{"formula": "cobalt iridium nickel silicide CoIr2Ni5Si8", "sg": "Pm", "xc": "DFT (PBEsol)", "mean atomic volume [Å³/atom]": 12.4}
{"formula": "intermetallic Cu3Sn", "sg": "Pmmn", "case": "-0.8% (001) biaxial strain", "xc": "MACE-MPA-0 (machine-learned potential)", "mean atomic volume [Å³/atom]": 14.3, "expt.": "unstrained Cu3Sn (Pmmn): volume = 14.05 Å³/atom (diffraction)"}
{"formula": "ordered YIn0.5Ga0.5O3", "sg": "R3", "xc": "MACE-MPA-0+D3(BJ) (machine-learned potential)", "mean atomic volume [Å³/atom]": 13.0}
{"formula": "2H-tungsten diselenide", "sg": "P63/mmc", "case": "-1.5% (0001) biaxial strain", "xc": "GFN1-xTB (tight binding)", "mean atomic volume [Å³/atom]": 18.4, "expt.": "unstrained WSe2 (P63/mmc): volume = 20.26 Å³/atom (diffraction)"}